r2SCANh run on NiTeO3 [Pnma] finished: calculated band gap = 3.49 eV
DFT (r2SCAN) run on Pm2SiO4Se [Pbcm] finished: crystallographic density Dx = 6.33 g/cc, decomposition energy (negative if stable) = -54 meV/atom
AMSET without the carriers' screening of phonons (r2SCAN's bands fitted to HSE06's, with spin-orbit coupling) run on tetragonal BeGeAs2 [I-42d] finished: electron mobility at 900 K (AMSET) = 126 cm²/(V s), AMSET-calculated power factor (PF) at 900 K, maximised over electron concentration = 72.7 μW/(cm K²), Seebeck coefficient calculated with AMSET at 900 K and an electron concentration of 10¹⁹ cm⁻³ = -411 μV K⁻¹, maximum n-type thermoelectric figure of merit at 900 K for an assumed κL = 1.86, AMSET-calculated n-type mobility at 900 K along the axis with the second-highest mobility = 148 cm²/(V s), polar optical phonon scattering rate of electrons in the pure crystal at 900 K = 27.7 per ps
r2SCAN+rVV10 run on ReO3-type AlF3 finished: bulk modulus K = 139 GPa [experiment: AlF3 (R-3c): bulk modulus = 53.06 GPa (powder, 295 K, diamond-anvil X-ray diffraction)]
hybrid DFT (HSE06) run on triclinic Y9U5O28 [P-1] (remark: the magnetic order is undecided) finished: magnetic moment = 0.02 Bohr magnetons per atom
DFT (r2SCAN) run on tetragonal AcRh2Sn2 (001) [P4/nmm] finished: γ_surf = 1.27 J/m^2
r2SCAN+D4 with the gap of HSE06, with independent particles run on rhombohedral GeSe finished: film k at 248 nm = 2.86, real part of the film's complex refractive index at 248 nm = 1.59
G₀W₀@r2SCAN run on Ba7Nb4MoO20 [P3m1], start: r²SCAN finished: minimum direct band gap Eg (G0W0 on r2SCAN) = 4.70 eV, energy difference between the lowest direct and fundamental quasiparticle gaps (G₀W₀, r²SCAN starting point) = 0.04 eV
DFT (r2SCAN) run on tetragonal Na2InBi5 [I4/mmm] finished: second-largest principal plasma energy ħω_p as a fraction of the largest = 1, solar absorptance of a flat surface = 20 %, luminous transmittance in daylight (10 nm film) = 21 %, localized surface plasmon resonance quality factor −ε1/ε2 at 532 nm = 1.26, optical reflectance for 532 nm light = 76 %, reflectance contrast between polarisations at 532 nm = 13 points
r2SCAN, of the electrons alone, at long wavelengths run on Mg2Si [Fm-3m] finished: birefringence Δn = 0.000, refractive index (RI) = 3.567 [experiment: refractive index = 4 (at 550 nm, approximate value)]
DFT (r2SCAN) run on cubic Ta4Ni2C [Fd-3m] finished: second-largest principal plasma energy ħω_p as a fraction of the largest = 1, solar absorptance of a flat surface = 46 %, luminous transmittance in daylight (10 nm film) = 21 %, localized surface plasmon resonance quality factor −ε1/ε2 at 633 nm = 0.00, optical reflectance for 633 nm light = 52 %, reflectance contrast between polarisations at 633 nm = 0 points
r2SCAN+rVV10 run on rucklidgeite (PbBi2Te4) [R-3m] finished: E_f = -0.33 eV atom⁻¹ [experiment: formation enthalpy = -150 kJ/mol]